DFT results

At the DFT-PBEsol level, Cs2H2Te (C2/c) ((010) plane strained biaxially by +1%) (remark: doubtful) shows a harmonic mean of the directional hole effective masses of 1.831 mₑ.

According to DFT-HSE06, Mg4CuGa (I422) (+0.8% biaxial strain in the (110) plane) has a density of states within about 0.2 eV of the Fermi energy of 0.309 states/eV per atom.

According to OFR2, intermetallic TaCoSn (P-62m) (remark: doubtful: it includes the strain energy of another functional's geometry) has a formation enthalpy of -0.02 eV/atom.

According to DFT-r2SCAN, intermetallic ScMo2AlIn3 (Cmmm) (Cmmm-ordered, unlike-pair fraction 25%) has a theoretical density of 7.548 g cm⁻³, an average nearest-neighbour interatomic distance of 2.786 angstrom, a unit-cell parameter a of 5.525 angstrom, a unit-cell edge length b of 9.963 angstrom and a unit cell dimension c of 9.724 angstrom.

At the DFT-r2SCAN level, Sc2GaAlN4 (scandium gallium aluminum nitride) (I-4) (-3% uniaxial strain parallel to [110]) (remark: without LO-TO splitting) shows a top zone-centre optical mode of 670 1/cm.

At the MN15-L level, HfSiGe2O8 (C2/m) shows a calculated minimum direct energy gap of 3.648 eV.

At the DFT-PBEsol level, MnTiF6 (manganese titanium fluoride) (R-3) shows a net magnetization of 0.62 Bohr magnetons per atom.

According to HSE06+D3(BJ), Pt4Se7Te (P3m1) has a density of states within about 0.4 eV of the Fermi energy of 0.210 states/eV per atom.

At the DFT (LDA) level, TiBrI2 (Ama2) (remark: doubtful: it includes the strain energy of another functional's geometry) shows a formation enthalpy of -1.33 eV/atom.

According to PET-OMat-S (machine-learned potential), Sc4NiZnAlGa (R3m) has a lowest Γ-point phonon frequency excluding acoustic modes (imaginary reported as negative) of 25.94 1/cm.

In the lab, LaN (Fm-3m) shows a bulk modulus of 135.5 GPa (powder, high-pressure XRD). According to DFT (LDA), rock-salt LaN has a bulk modulus of 136 GPa.

According to DFT-PBEsol, In4GaP5 (indium gallium phosphide) (R-3m) (remark: doubtful) has a density of states within about 0.2 eV of the Fermi energy of 0.471 states/eV per atom.